Tl2SnCl6 [Fm-3m] by WC => electron band mass 0.47 m_0
GeSi3C4 [Pmm2] by rev-vdW-DF2 => cell volume per atom 11.4 Å3/atom
CuBiBr2I2 [P2/m], pressurized to 4.5 GPa by r²SCAN+rVV10 (remark: doubtful) => harmonic mean of the directional hole effective masses 0.801 m_0
CdZn3Se2Te2 [Pm], at 0.5 GPa by r²SCAN+D4 => cell volume per atom 26.4 Å3/atom
WMo4As4P [Cm], +2.4% biaxial strain parallel to (001), zero out-of-plane strain by GGA-PBEsol => DOS within ~0.2 eV of E_F 0.474 states/eV per atom, elastic strain energy 27.39 meV/atom, average in-plane stress (tensile positive) 11.23 GPa
YbPbSe2 [R-3m] by GGA-PBEsol (remark: doubtful) => formation energy -1.32 eV/atom
NbPbC2 [P-3m1] by GGA-PBE (remark: doubtful: it includes the strain energy of another functional's geometry) => formation energy 0.70 eV/atom
Nb2O5 [Pmm2] by MACE-MPA-0 (machine-learned potential) => cell volume per atom 13.1 Å3/atom; vs measured: Nb2O5 (C2/c): volume = 11.91 Å³/atom (diffraction)
BaZrO3 [I4/mcm] by rigid-ion Morse (force field) (remark: doubtful) => cell volume per atom 14.8 Å3/atom; vs measured: BaZrO3 (Pm-3m): volume = 14.73 Å³/atom (diffraction)
NaSbF4 [R-3m] by GGA-PBE => K_0 49 GPa
KZn4BiO3 [P-6m2] by MACE-MPA-0 (machine-learned potential) => cell volume per atom 19.3 Å3/atom
CdCuGeSiO6 [R3] by GGA-PBEsol => magnetization M 0.10 μB/atom
α-GeTe [R3m], -1.6% biaxial strain parallel to (0001) by GGA-PBEsol (remark: without LO-TO splitting) => maximum zone-center phonon frequency (no LO-TO splitting) 129 1/cm; vs measured: unstrained GeTe (rhombohedral, R3m): highest zone-centre phonon = 122 cm⁻¹ (A1 mode, Raman)
Ba3GeO4 [Pm-3m] by GGA-PBEsol => electron band mass 0.33 m_0
NbWSSe3 [P3m1], +3% biaxial strain in the (0001) plane, other dimensions held by PBE+D3(BJ) => DOS within ~0.2 eV of E_F 0.512 states/eV per atom, elastic strain energy 23.26 meV/atom, average in-plane stress (tensile positive) 6.111 GPa
LiGa3 [Pm-3m] by PBEsol+D3(BJ) (remark: doubtful) => mean carrier speed at the Fermi energy 13.23 10⁵ m/s